- KInH2 in Cmcm: SG4 average volume per atom 21.1 A^3/atom
- Pt3Zn in P-6m2, no. 187: LDA average volume per atom 14.2 A^3/atom [measured: Pt3Zn (Pm-3m): volume = 14.75 Å³/atom (diffraction)]
- Nb3IrNi2 in P4/mmm, no. 123: HSE06 average volume per atom 14.6 A^3/atom
- In3Al2N2As3 in R3m, no. 160: PBEsol average volume per atom 20.3 A^3/atom
- Ca4MgTe3S2 in Imm2, no. 44: SevenNet-l3i5+D3(BJ) (machine-learned potential) average volume per atom 26.6 A^3/atom
- Sc2GaN3 in Pmmm, no. 47: PBEsol average volume per atom 10.7 A^3/atom
- SnSi2C3 in Imm2, no. 44: LDA average volume per atom 11.7 A^3/atom
- Hf2Ge in I4/mcm, no. 140, +4.5% uniaxial strain along [100]: HSE06 average volume per atom 19.8 A^3/atom